{"formula": "orthorhombic ScBa2TaO6", "sg": "Amm2, #38", "case": "on the lattice of ScPb2TaO6", "xc": "rev-vdW-DF2", "computed minimum direct band gap [eV]": 1.673, "measured": "unstrained ScBa2TaO6 (Fm-3m): band gap = 4.66 eV (powder, diffuse reflectance)"}
{"formula": "tetragonal K2HgSnSe4", "sg": "I-42m, #121", "case": "at 2 GPa", "xc": "hybrid DFT (HSE06)", "computed minimum direct band gap [eV]": 2.501}
{"formula": "monoclinic ScAlTe3", "sg": "P21/m, #11", "xc": "SCAN", "computed minimum direct band gap [eV]": 1.403}
{"formula": "orthorhombic CaO3", "sg": "Aea2, #41", "case": "+0.5% biaxial strain in the (001) plane", "xc": "PBE0", "computed minimum direct band gap [eV]": 5.368}
{"formula": "Cs2ScAlTe4", "sg": "C2", "xc": "SOGGA11", "remark": "doubtful: it relaxed to a cell whose proportions differ from the given one's by over 8%", "computed minimum direct band gap [eV]": 2.112}
{"formula": "orthorhombic BaSrZnAs2", "sg": "Cmc21, #36", "xc": "hybrid DFT (HSE06)", "computed minimum direct band gap [eV]": 1.105, "harmonic mean of the directional hole effective masses [m0]": 0.287}
{"formula": "tetragonal Ca3Ti2O7", "sg": "I4/mmm, #139", "xc": "GW (G0W0 from r2SCAN)", "computed minimum direct band gap [eV]": 4.186, "measured": "Ca3Ti2O7 (Cmc21): band gap = 3.94 eV (single crystal, 300 K, optical absorption)"}
{"formula": "AcAg2BS4", "sg": "I222", "xc": "TPSS", "computed minimum direct band gap [eV]": 0.725}
{"formula": "hexagonal KAlO2", "sg": "P63/mmc, #194", "xc": "hybrid DFT (HSE06)", "computed minimum direct band gap [eV]": 6.399}
{"formula": "tetragonal Na4OBrI", "sg": "I4mm, #107", "xc": "DD-r2SCANH", "computed minimum direct band gap [eV]": 5.001}
{"formula": "YAgS2", "sg": "P3m1", "xc": "DFT (PBEsol)", "computed minimum direct band gap [eV]": 2.059}
{"formula": "zinc-blende GaSb", "sg": "F-43m", "xc": "hybrid DFT (HSE06)", "computed minimum direct band gap [eV]": 0.807, "measured": "band gap = 0.73 eV (298 K)"}
{"formula": "monoclinic CsRb2Au3Br6", "sg": "C2/m, #12", "case": "on the lattice of CsK2Au3Br6", "xc": "DFT (PBEsol)", "computed minimum direct band gap [eV]": 3.298}
{"formula": "HgZn3SeTe3", "sg": "Amm2", "xc": "hybrid DFT (HSE06)", "computed minimum direct band gap [eV]": 0.929}
{"formula": "alpha-CuInSe2", "case": "+0.8% uniaxial strain along [110]", "xc": "hybrid DFT (HSE06)", "computed minimum direct band gap [eV]": 0.763, "measured": "unstrained CuInSe2 (chalcopyrite, I-42d): band gap = 1.04 eV (single crystal, 300 K, spectroscopic ellipsometry)"}
{"formula": "rhombohedral ordered Cd0.25Zn0.75S0.25Te0.75", "sg": "R3m, #160", "xc": "B1WC", "computed minimum direct band gap [eV]": 1.768}
{"formula": "rhombohedral ordered In0.5Ga0.5YN2", "sg": "R3m, #160", "case": "+1.2% uniaxial strain along [11-20]", "xc": "hybrid DFT (HSE06)", "computed minimum direct band gap [eV]": 1.675}
{"formula": "orthorhombic SiO2", "sg": "Ibam, #72", "xc": "rev-vdW-DF2", "computed minimum direct band gap [eV]": 5.818, "measured": "SiO2 (P42/mnm): optical gap = 8.75 eV (single crystal, 290 K, optical absorption threshold)"}
{"formula": "M'-YTaO4", "sg": "P2/c", "xc": "hybrid DFT (HSE06)", "computed minimum direct band gap [eV]": 6.125, "measured": "YTaO4 (C2/c): band gap = 5.0 eV (transmittance)"}
{"formula": "tetragonal ordered Hg0.75Zn0.25S", "sg": "I-42m, #121", "xc": "hybrid DFT (HSE06)", "computed minimum direct band gap [eV]": 0.994}
{"formula": "orthorhombic SrAl2S4", "sg": "Cccm, #66", "xc": "r2SCAN+D3(BJ)-ATM", "computed minimum direct band gap [eV]": 4.366}
{"formula": "tetragonal ordered In0.6Al0.4P", "sg": "I-4m2, #119", "case": "-1% biaxial strain in the (001) plane", "xc": "HISS", "computed minimum direct band gap [eV]": 2.395, "measured": "In0.6Al0.4P (alloy, P63mc): band gap = 2.23 eV (nanostructure, 300 K, photoluminescence)"}
{"formula": "orthorhombic Na3H2F", "sg": "Immm, #71", "xc": "DFT (PBEsol)", "computed minimum direct band gap [eV]": 4.761}
{"formula": "monoclinic Ga2AlTe3", "sg": "C2/m, #12", "case": "-1.2% uniaxial strain along [010]", "xc": "HSE06+D3(BJ)", "computed minimum direct band gap [eV]": 2.052}
{"formula": "monoclinic ordered InSe0.25S0.75", "sg": "Cm, #8", "case": "-0.5% biaxial strain in the (100) plane", "xc": "r2SCAN50", "computed minimum direct band gap [eV]": 3.807}
{"formula": "trigonal ordered In0.5Al0.5N", "sg": "P3m1, #156", "case": "-0.8% uniaxial strain along [1-100]", "xc": "TASK", "computed minimum direct band gap [eV]": 1.880, "measured": "In0.5Al0.5N (alloy, wurtzite, P63mc): optical gap = 2.56 eV (film, sputtered on sapphire, degenerate n-type 10^20-10^21 cm-3, Burstein-Moss shifted)"}
{"formula": "rhombohedral Ga3AlBAs5", "sg": "R3m, #160", "case": "on the lattice of Ga3AlBP5", "xc": "hybrid DFT (HSE06)", "computed minimum direct band gap [eV]": 1.086}
{"formula": "stannite Cu2ZnSiTe4", "sg": "I-42m", "case": "+1.5% uniaxial strain along [110], other dimensions held", "xc": "B3LYP", "computed minimum direct band gap [eV]": 1.166, "strain energy E_s [meV/atom]": 1.643, "axial stress under uniaxial loading (tensile positive) [GPa]": 1.216, "measured": "unstrained Cu2ZnSiTe4 (stannite, I-42m): band gap = 1.47 eV (300 K, direct)"}
{"formula": "hexagonal NaCaP", "sg": "P-62m, #189", "xc": "HSE06@PBE", "computed minimum direct band gap [eV]": 2.287}
{"formula": "Rb2MgSiTe4", "sg": "I-42m", "xc": "hybrid DFT (HSE06)", "computed minimum direct band gap [eV]": 2.289}
{"formula": "SiC", "sg": "P42/mnm", "case": "-0.8% biaxial strain in the (001) plane", "xc": "hybrid DFT (HSE06)", "computed minimum direct band gap [eV]": 3.700, "measured": "unstrained SiC (3C, F-43m): smallest direct gap = 6.0 eV (298 K)"}
{"formula": "tetragonal AgCuZnGeTe4", "sg": "I-4, #82", "case": "+1.5% biaxial strain in the (001) plane", "xc": "hybrid DFT (HSE06)", "remark": "doubtful", "computed minimum direct band gap [eV]": 0.390}